DFT (r2SCAN) run on Ga2BAs3 (P3m1) finished: calculated widest gap in the density of states around E_F = 0.322 eV, calculated energy gap between occupied and unoccupied states = 0.322 eV
optB88-vdW run on LiGaSe2 (P-4m2) finished: cell volume per atom = 23.4 Å³/atom; vs lab value: LiGaSe2 (Pna21): volume = 22.98 Å³/atom (diffraction)
DFT (PBE) run on BaSrTiPbO6 (Cm) finished: formation enthalpy = -2.38 eV/atom
HSE06@PBE run on 1T-SnSe2 (P-3m1), sheet, 2 layers finished: calculated lowest direct bandgap = 1.652 eV; vs lab value: bulk SnSe2 (CdI2 type (C6), P-3m1): smallest direct gap = 1.62 eV (direct transition, optical absorption)
HSE06@PBE run on Al₂InAs₃(11-20) slab (P3m1), 6.2 Å film finished: conduction band minimum below the vacuum level = 4.65 eV
rev-vdW-DF2 run on ordered Cd₀.₂Zn₀.₈Se(11-20) slab (R3m), 4.1 Å film finished: calculated band-gap energy = 2.16 eV; vs lab value: Cd0.2Zn0.8Se (alloy, zincblende, F-43m): band gap = 2.37 eV (film, 300 K, spectroscopic ellipsometry)
DFT (LDA) run on In2SeS (R3m), sheet, 4 layers (remark: doubtful: the run may have ended in a false, metastable or unconverged electronic or spin state) finished: ionization potential = 6.09 eV
TPSS run on fluorite-type LuH2 (Fm-3m) finished: density of states N(E) averaged over approximately E_F ± 0.4 eV = 0.191 states/eV per atom
SevenNet-l3i5+D3(BJ) (machine-learned potential) run on Al₄GaAsP₄ (I-4) finished: c44 = 54.62 GPa, max. Γ phonon freq. (computed cell) = 422.0 1/cm, E_mix (ref. GaAl₄As₅ and GaAl₄P₅, both I-4) = 0.194 meV atom⁻¹, Hill-averaged Poisson ratio = 0.310, empirical Vickers hardness estimate = 5.948 GPa, longitudinal sound velocity v_l (polycrystalline) = 6.872 km s⁻¹
vdW-DF-cx run on WCr (Pm-3m) (remark: doubtful) finished: density of states N(E) averaged over approximately E_F ± 0.4 eV = 0.568 states/eV per atom
DFT (PBE) run on chalcopyrite magnesium silicon nitride, neutral Mg antisite on the Si site (MgSi), 32-atom cell, from the pure elements (remark: doubtful: it includes the strain energy of another functional's geometry) finished: defect formation enthalpy ΔH_f = 6.18 eV
HSE06@PBE run on ordered PbSe₀.₈Te₀.₂(100) slab (C2/m), 12.6 Å film finished: ionization potential = 4.89 eV
DFT (PBE) run on Cd₃MgSe₂Te₂ (P3m1) finished: calculated band-gap energy = 0.43 eV
DFT (PBE) run on Pd2Ni3 (I4/mmm), neutral Pd-on-Ni antisite (next to 4 Ni and 8 Pd), 25-atom cell finished: average outward displacement of the defect's nearest neighbors = 0.041 Å, largest displacement of a host atom = 0.055 Å
DFT (PBEsol) run on B₄N₃P (Cm) finished: density of states N(E) averaged over approximately E_F ± 0.2 eV = 0.183 states/eV per atom, Hill-averaged shear modulus G_H = 61.41 GPa, E_Hill = 164.4 GPa, Hill-averaged Poisson ratio = 0.339, longitudinal sound velocity v_l (polycrystalline) = 9.618 km s⁻¹, transverse elastic wave velocity in the polycrystal = 4.750 km s⁻¹
MACE-MPA-0 (machine-learned potential) run on yttrium tantalate (YTaO₄) (P2₁) finished: Hill-averaged shear modulus G_H = 76.66 GPa, E_Hill = 197.9 GPa, max. Γ phonon freq. (computed cell) = 761.5 1/cm, Hill-averaged Poisson ratio = 0.290, longitudinal sound velocity v_l (polycrystalline) = 5.879 km s⁻¹, transverse elastic wave velocity in the polycrystal = 3.195 km s⁻¹; vs lab value: YTaO4 (P2/c): Young's modulus = 182 GPa (film, nanoindentation)
mBJ run on GaAlB₂As₄ (P-42m) finished: orientationally averaged effective hole mass (harmonic average) = 0.245 m_e
HSE06@PBE run on ordered Hf₀.₅Zr₀.₅O₂(001) slab (P2₁/c), 8.1 Å film finished: ionization potential = 7.54 eV
DFT (PBEsol) run on zirconium silicon selenide (ZrSiSe) (P4/nmm) finished: cell parameter a = 3.579 Å, lattice parameter c = 8.459 Å, ρ = 6.077 g/cm^3, mean distance to the closest neighbouring atom = 2.668 Å, average distance from Zr to its 9 nearest neighbors = 2.806 Å; vs lab value: a = 3.623 Å (tetragonal), density = 5.98 g/cm³ (tetragonal, X-ray density)
DFT (PBE) run on WHfN₂ (P-3m1) (remark: doubtful: it includes the strain energy of another functional's geometry) finished: formation enthalpy = -0.76 eV/atom
DFT (PBEsol) run on GaIn₄P₃As₂ (Cm), neutral In antisite on the P site (InP) (site 1 of 3), 30-atom cell, from the pure elements finished: defect formation enthalpy ΔH_f = 1.54 eV
DFT (PBEsol) run on AlPd(001) slab (P2₁3), 9.8 Å film (remark: doubtful: it includes the strain energy of another functional's geometry) finished: surface formation energy = 1.61 J/m2
DFT (LDA) run on germanium (Ge) (Ia-3), (110)-oriented surface, 7.4 Å film, hydrogen-capped finished: calculated band-gap energy = 0.59 eV
DFT (PBEsol) run on Ga₃LiNa₂S₃Se₃(10-10) slab (P31m), 11.1 Å film (remark: doubtful: the cells may differ in a second way, such as a distortion that only some of them made, so their differences needn't come from the stated change) finished: ionization potential = 6.01 eV